First-principles data

Ni2CuAl intermetallic (space group #139), +1% biaxial strain in the (001) plane, other dimensions held
functional: mBEEF
electronic density of states near the Fermi level (within about 0.2 eV): 0.306 states/eV per atom
average electron speed at the Fermi level: 7.093 10⁵ m/s
strain energy per atom: 2.786 meV/atom
direction-averaged in-plane stress σ_ip (positive for tension): 3.706 GPa

NbIn2 intermetallic (space group #123)
functional: r²SCAN
volume per atom: 21.6 Å³/atom

rubidium mercury gallium fluoride RbHgGaF6 (space group #149)
functional: HSE
volume per atom: 18.6 Å³/atom

CsCdHgGaSe4 (space group #5)
functional: SCAN+rVV10
hole conductivity effective mass (directional harmonic mean): 1.064 m_0

Rh2Al3 (space group P-3m1)
functional: GGA-PBEsol
calculated band gap E_g: 0.00 eV

CdHg4Zn3Te8 (space group P3m1)
functional: Stillinger-Weber (force field)
single-crystal elastic constant C44: 14.28 GPa
Poisson's ratio (Voigt–Reuss–Hill average): 0.336
v_L (polycrystal): 3.164 km s⁻¹
transverse wave speed c_T in a polycrystalline solid: 1.574 km s⁻¹
Debye temperature Θ_D from the average sound velocity: 166.4 K

SrCaO2 (space group Pnma)
functional: r²SCAN
electron band mass: 0.44 m_0

tin selenide SnSe2 (space group #194)
functional: DFT-LDA
E_form: -0.19 eV per atom
measured: SnSe2 (P-3m1): formation enthalpy = -0.432 eV/atom (298 K)

Ba4SeSH4 (space group #65)
functional: B1WC
mixing enthalpy with respect to I4/mmm Ba2SeH2 and I4/mmm Ba2SH2: 3.831 meV/atom

ruthenium silicide RuSi (space group #62), on the lattice of NiSi
functional: TPSS
calculated band gap E_g: 0.00 eV
measured: unstrained RuSi (P213): band gap = 0.31 eV (activated resistivity)

2H-SnS2 (space group P-3m1)
functional: r²SCAN+rVV10
calculated band gap E_g: 1.74 eV
measured: band gap = 2.28 eV (single crystal, p-type, halogen-free vapor transport, 5% excess sulfur)

indium telluride In2Te (space group #12), -4.5% biaxial strain in the (001) plane
functional: DFT-LDA
remark: doubtful
strain energy per atom: 27.82 meV/atom
direction-averaged in-plane stress σ_ip (positive for tension): -1.643 GPa

tantalum gallium antimonide Ta6GaSb (space group #200)
functional: WC
electronic density of states near the Fermi level (within about 0.2 eV): 1.198 states/eV per atom

gallium niobium oxide GaNbO4 (space group #13)
functional: r²SCAN
remark: without LO-TO splitting
maximum zone-center phonon frequency (no LO-TO splitting): 826 cm-1

BiSbO4 (space group I41/a)
functional: r²SCAN+rVV10
E_form: -1.46 eV per atom

BaMgZnSe3 (space group Cmcm)
functional: GGA-PBEsol
⟨ε_∞⟩: 6.714
n_∞ (orientational average): 2.591